1. covellite CuS (space group P63/mmc): PBE0 calculated band gap 0.00 eV
2. GaCl3 (gallium(III) chloride) (space group C2/m, No. 12): DFT-PBEsol lattice constant a 12.641 Å, cell length b 6.976 Å, cell length c 7.276 Å, unit cell parameter beta 127.72 degrees
3. Pb5Ge3O11 (PGO) (space group P3, No. 143): r2SCAN+rVV10, corrected for spin-orbit coupling ΔE_f -1.52 eV/atom
4. Cs2AgF4 (space group Cmce): DFT-PBE lattice constant a 14.439 Å, cell length b 6.634 Å, cell length c 6.634 Å
5. rhombohedral elemental bismuth (space group R-3m, No. 166): revPBE+D3 lattice constant a 4.513 Å, cell length c 11.506 Å; vs observed: a = 4.546, c = 11.862 Å (rhombohedral, 298 K, hexagonal axes)
6. Ru2VSi (space group Fm-3m): DFT-r2SCAN mean atomic volume 12.8 Å^3/atom
7. AgInTe2 (silver indium ditelluride) (space group I-42d, No. 122): r2SCAN0 lattice constant a 6.505 Å, cell length c 12.756 Å; vs observed: a = 6.42, c = 12.59 Å (chalcopyrite, 298 K)
8. iron(II) aluminate spinel: PBE0 (remark: in its own antiferromagnetic order) net magnetic moment μ 0.00 μB/atom
9. β-CdP2 (space group P43212): BLYP ΔE_f -0.19 eV/atom
10. lanthanum hafnium oxide pyrochlore: r2SCAN+rVV10 (remark: the highest of several) longitudinal optical phonon frequency at the Γ point 653 cm-1
11. GdCd4O10B3 (space group Cm, No. 8), at the r²SCAN equilibrium geometry: PBEsol-1/2 calculated smallest direct band-gap energy E_g,dir 4.19 eV
12. wurtzite cadmium(II) selenide, r2SCAN+rVV10 optimized structure: G0W0 and the Wannier-Mott model, for the lowest exciton, which may be dark or indirect (remark: with the binding by the Wannier–Mott model) calculated optical (excitonic) gap 1.80 eV; vs observed: band gap 1.7 eV (bulk)
13. Cu2PbO2 (space group C2/c, No. 15): r2SCANh calculated smallest direct band-gap energy E_g,dir 1.67 eV; vs observed: band gap 1.7 eV (powder, optical measurement)
14. scheelite-type SrMoO4 (space group I41/a): r2SCAN+rVV10 (remark: the highest of several in any direction) longitudinal optical phonon frequency at the Γ point 920 cm-1
15. AuCdCsS2 (space group Cmme, No. 67): vdW-DF-cx lattice constant a 6.506 Å, cell length b 13.833 Å, cell length c 6.065 Å; vs observed: a = 6.583, b = 14.055, c = 6.037 Å (diffraction, on the paper's own axes)
16. InBr (indium monobromide) (space group Cmcm, No. 63): PBE0 calculated band gap 2.35 eV; vs observed: band gap 2.13 eV (an indirect exciton gap, at 2 K, by wavelength-modulated absorption, on a single crystal)
17. C40 vanadium disilicide (space group P6_422, No. 181): optB86b-vdW lattice constant a 4.557 Å, cell length c 6.356 Å; vs observed: a = 4.572, c = 6.373 Å (C40)
18. γ-InSe (space group R3m): r2SCAN+rVV10 lattice constant a 4.019 Å, cell length c 25.252 Å; vs observed: a = 4, c = 24.946 Å (γ-3R, single crystal)
19. scheelite-type BaWO4 (space group I41/a): revPBE ΔE_f -2.57 eV/atom; vs observed: formation enthalpy -407.7 kcal/mol (298 K)
20. cubic Laves phase Ir2Lu: LAK ΔE_f -0.88 eV/atom
21. YbPO4 (space group I41/amd): BEEF-vdW mean atomic volume 12.3 Å^3/atom; vs observed: volume 11.52 Å³/atom (diffraction)
22. hexagonal dipalladium silicide: PET-OMATPES (a learned potential that was trained on r2SCAN), at its own relaxed structure and not DFT's mean atomic volume 14.2 Å^3/atom; vs observed: volume 13.94 Å³/atom (diffraction)
23. rock-salt NaCl: DFT-PBE (remark: without LO-TO splitting) highest Γ-point phonon frequency 151 cm-1; vs observed: NaCl (Fm-3m): highest zone-centre phonon 164 cm⁻¹ (film, far-infrared transmission)
24. CuSiO3·H2O dioptase: r2SCAN+U lattice constant a 14.592 Å, cell length c 7.744 Å; vs observed: a = 14.69, c = 7.85 Å
25. tetragonal Nb5Ge3: PBE+D3 mean atomic volume 16.3 Å^3/atom
26. Ni2P (space group P-62m): rVV10 Ni spin moment 0.00 Bohr magnetons
27. Ba6SbB3S12 (space group P2_1/c, No. 14): r2SCAN+D4 mean atomic volume 25.7 Å^3/atom; vs observed: volume 25.59 Å³/atom (293 K, diffraction)
28. hcp yttrium (space group P6_3/mmc, No. 194): MS2 longitudinal wave velocity v_l 4.32 km/s, S-wave velocity V_S 2.61 km/s, characteristic Debye temperature Θ 267 K; vs observed: longitudinal speed of sound 4.3 km/s, transverse speed of sound 2.52 km/s, Debye temperature 256 K (calorimetric)
29. 312 MAX phase Ti3GeC2: SCAN (remark: without LO-TO splitting) highest Γ-point phonon frequency 681 cm-1; vs observed: highest zone-centre phonon 664 cm⁻¹ (highest Raman-active mode, A1g, Raman spectroscopy)
30. D022 niobium trialuminide (space group I4/mmm, No. 139): MACE-MPA-0 (a learned potential that was trained on PBE), at its own relaxed structure and not DFT's ΔE_f -0.44 eV/atom
31. AlTi4N3 (space group P63/mmc): BEEF-vdW lattice constant a 2.993 Å, cell length c 23.486 Å; vs observed: a = 2.99, c = 23.37 Å
32. chalcopyrite copper gallium disulfide: LAK second-order elastic constant C33 112 GPa, second-order elastic constant C44 55.6 GPa, second-order elastic constant C66 56.1 GPa